DFT results

r²SCAN+rVV10 gives LiCu<sub>2</sub>B<sub>3</sub>S<sub>6</sub> in I-42d, No. 122 a volume of 14.1 Å³ per atom.

optB86b-vdW gives delafossite NdCuO<sub>2</sub> a volume of 17.2 Å³ per atom. Experimentally, it has a volume of 16.99 Å³/atom (diffraction).

r²SCAN+rVV10 predicts that ordered Hf<sub>0.5</sub>Zr<sub>0.5</sub>O<sub>2</sub> in P-4m2, No. 115 has a bulk modulus of 203 GPa.

r2SCAN predicts that Pb<sub>4</sub>BiMg<sub>2</sub>Nb<sub>3</sub>O<sub>20</sub> in Amm2, No. 38 has a volume of 12.8 Å³ per atom.